According to PBEsol, GaAlAsSb (Pmc21) has a G_VRH of 33.67 GPa, a VRH Young's modulus of 85.17 GPa, a ν_H of 0.265, a Vickers hardness H_V from an empirical formula of 5.084 GPa and a longitudinal sound velocity v_l (polycrystalline) of 4.711 km/s.
At the vdW-DF3-opt2 level, TaV (P4/nmm) (2 + 2 superlattice) shows a DOS within ~0.4 eV of E_F of 1.456 states/eV per atom.
At the HSE06 level, tetragonal AgKC2 (No. 123) (remark: without LO-TO splitting) shows a maximum zone-center phonon frequency (no LO-TO splitting) of 2052 cm^-1. Experimentally, AgKC2 (P4/mmm) has a highest zone-centre phonon of 1963 cm⁻¹ (Raman).
According to BLYP, A15 AuV3 has a softest optical mode frequency at q = 0 (negative if unstable) of 70.94 cm^-1.
At the PBEsol level, Ni3Sn-type lanthanum trialuminide shows a ρ_ph(300 K) in the ab plane of 41.17 μΩ cm, a c-axis electron-phonon resistivity at room temperature of 13.95 μΩ cm, an electron-phonon coupling strength λ of 0.279 and an electron mean free path at room temperature of 9.750 nm.
According to optB88-vdW, BaAu2SnO2Se2 (C2) has an average electron effective mass of 0.47 m0.
At the TASK level, tetragonal SnAlAgS4 (No. 82) (on the lattice of AgAlSnSe4) shows a calculated band gap of 2.36 eV.
At the MEAM (force field) level, L12 FePd3 (Pm-3m) (+4.5% biaxial strain in the (110) plane) shows a ΔE vs. the undeformed cell of 40.51 meV/atom and an average in-plane normal stress (+ tensile, − compressive) of 9.708 GPa.
At the r2SCAN level, tetragonal NbGaPb2O6 (No. 123) shows a volume per atom of 12.6 Å^3/atom.
According to PBEsol, hexagonal Cu4PtLa (No. 187) has an elastic stiffness constant C33 of 224.7 GPa, an elastic stiffness constant C44 of 37.51 GPa, an orientationally averaged unscreened plasma frequency of 4.206 eV, an in-plane Drude plasma frequency of 3.391 eV, a Drude plasma energy ħω_p along the c axis of 5.483 eV and a ρ × λ (directional average) of 14.97 10⁻¹⁶ Ω m².
According to revPBE0, rhombohedral Sn4SSeTe2 (No. 160) has a calculated lowest direct bandgap of 1.067 eV.
At the r2SCAN level, Mg3Hg3S4Te2 (P3m1) (remark: without LO-TO splitting) shows a maximum zone-center phonon frequency (no LO-TO splitting) of 378 cm^-1.
According to SCAN, K2NaLiZn2Te4 (C222) has a calculated lowest direct bandgap of 1.706 eV.
According to r2SCAN, ZrTaFeAl3 (R3m) has a total magnetic moment per atom of 0.44 μ_B/atom.
At the WC level, orthorhombic NbSi (No. 62) (remark: doubtful: it includes the strain energy of another functional's geometry) shows a relative energy vs. the Cmcm polymorph of 16.19 meV/atom.
According to HSE06, cubic RuScSr2O6 (No. 225) (on the lattice of Ba2ScRuO6) has a total magnetic moment per atom of 0.30 μ_B/atom.
According to r²SCAN+SOC, TiCu2Ga (P63/mmc) has a volume per atom of 13.8 Å^3/atom.
According to r2SCAN, orthorhombic molybdenum diboride (No. 59) has a Debye temperature from elastic constants of 882.3 K. When MoB2 (phase not stated) is measured, the Debye temperature is 534 K (calorimetric, low temperature, acoustic modes only convention, low-temperature heat capacity).
At the PBEsol level, trigonal Hg4Zn2Se5Te (No. 156) shows an E_form of -0.29 eV atom⁻¹.
According to HSE06, orthorhombic germanium(II) oxide (No. 31) has a calculated band gap of 1.56 eV.
According to PBEsol, triclinic RuCa4N4 (No. 2) (remark: without LO-TO splitting) has a maximum zone-center phonon frequency (no LO-TO splitting) of 723 cm^-1.
At the PBEsol level, trigonal ZrTlLiF6 (No. 149) (+1.5% biaxial strain in the (0001) plane) shows a ΔE vs. the undeformed cell of 1.191 meV/atom and an average in-plane normal stress (+ tensile, − compressive) of 0.733 GPa.
At the r²SCAN+D3(BJ) level, tetragonal BiLaO2I2 (No. 99) (remark: without LO-TO splitting) shows a maximum zone-center phonon frequency (no LO-TO splitting) of 454 cm^-1.
According to PBEsol, cubic AlLiRb2Cl6 (No. 225) has an E_form of -1.85 eV atom⁻¹.
According to r2SCAN, monoclinic La6As2SbBiP2 (No. 12) has a volume per atom of 31.3 Å^3/atom.
According to vdW-DF-cx, trigonal Ga2InN2As (No. 156) (at 10 GPa) has a volume per atom of 15.4 Å^3/atom.
According to AM05, tetragonal Zn2Au4Y3La3 (No. 139) has an E_form of -0.60 eV atom⁻¹.
At the r2SCAN level, Cu2ZnSnS4 (I-4) (+1.2% biaxial strain in the (001) plane) shows a unit cell dimension a of 5.479 Å, a unit cell dimension c of 10.66 Å, a crystallographic density D_x of 4.560 g/cm^3, an average nearest-neighbor distance ⟨d_NN⟩ of 2.330 Å, a minimum first-shell coordination distance d_min of S of 2.308 Å and a maximum first-shell bond length around sulfur of 2.444 Å. Experiment gives unstrained Cu2ZnSnS4 (kesterite, I-4) a density of 4.56 g/cm³. Experiment gives unstrained Cu2ZnSnS4 (tetragonal, I-4) a = 5.42, c = 10.892 Å.
At the OFR2 level, fcc Ca (Fm-3m) shows a volume per atom of 41.3 Å^3/atom. Measurements on Ca (Fm-3m) find a volume of 43.63 Å³/atom (299 K, diffraction).
At the r2SCAN level, tetragonal Ga2CuPdHf (No. 119) shows a DOS within ~0.2 eV of E_F of 0.618 states/eV per atom.
At the MS-PBEl level, hexagonal AlSc3C (No. 194) (on the lattice of Sc3AlO) shows a DOS within ~0.2 eV of E_F of 0.331 states/eV per atom.
At the r2SCAN level, cubic Ni5Nb (No. 216) (at 4 GPa) shows a volume per atom of 11.4 Å^3/atom.